scheelite-type BiAsO4: theory against experiment

### Lattice constant a
| source | value | notes |
|---|---|---|
| r2SCAN meta-GGA | 5.096 Å | calculated |
| GGA-PBEsol | 5.107 Å | calculated |
| HSE06 hybrid DFT | 5.092 Å | calculated |
| GGA-PBE | 5.159 Å | calculated |
| measured | 5.08 Å | tetragonal |

### Density
| source | value | notes |
|---|---|---|
| GGA-PBE | 7.316 g/cm³ | calculated |
| vdW-DF-cx | 7.61 g/cm³ | calculated |
| GGA-PBEsol | 7.607 g/cm³ | calculated |
| r2SCAN+rVV10 | 7.68 g/cm³ | calculated |
| r2SCANh | 7.67 g/cm³ | calculated |
| PBE0 | 7.64 g/cm³ | calculated |
| HSE06 hybrid DFT | 7.627 g/cm³ | calculated |
| r2SCAN meta-GGA | 7.6 g/cm³ | calculated |
| r2SCAN+D4 | 7.67 g/cm³ | calculated |
| measured | 7.64 g/cm³ | tetrarooseveltite, scheelite type, from X-ray cell |

### Volume
| source | value | notes |
|---|---|---|
| GGA-PBEsol | 12.66 Å³/atom | calculated |
| vdW-DF-cx | 12.66 Å³/atom | calculated |
| HSE06 hybrid DFT | 12.62 Å³/atom | calculated |
| GGA-PBE | 13.16 Å³/atom | calculated |
| PBE0 | 12.61 Å³/atom | calculated |
| AM05 | 12.68 Å³/atom | calculated |
| DFT-LDA | 12.29 Å³/atom | calculated |
| PET-MAD-S 1.6 (machine-learned potential) | 12.63 Å³/atom | calculated |
| PET-MAD-S 1.6+D3(BJ) (machine-learned potential) | 12.5 Å³/atom | calculated |
| r2SCAN meta-GGA | 12.66 Å³/atom | calculated |
| MACE-MPA-0 (machine-learned potential) | 13.21 Å³/atom | calculated |
| SevenNet-l3i5 (machine-learned potential) | 13.11 Å³/atom | calculated |
| r2SCAN+D3(BJ)-ATM | 12.57 Å³/atom | calculated |
| rev-vdW-DF2 | 12.89 Å³/atom | calculated |
| measured | 12.58 Å³/atom | diffraction |

### Lattice constant c
| source | value | notes |
|---|---|---|
| HSE06 hybrid DFT | 11.69 Å | calculated |
| r2SCAN meta-GGA | 11.7 Å | calculated |
| GGA-PBEsol | 11.65 Å | calculated |
| GGA-PBE | 11.87 Å | calculated |
| measured | 11.7 Å | tetragonal |
| measured | 11.724 Å | tetragonal |
| measured | 11.69 Å | X-ray powder diffraction |
| measured | 11.71 Å | H0_4 type |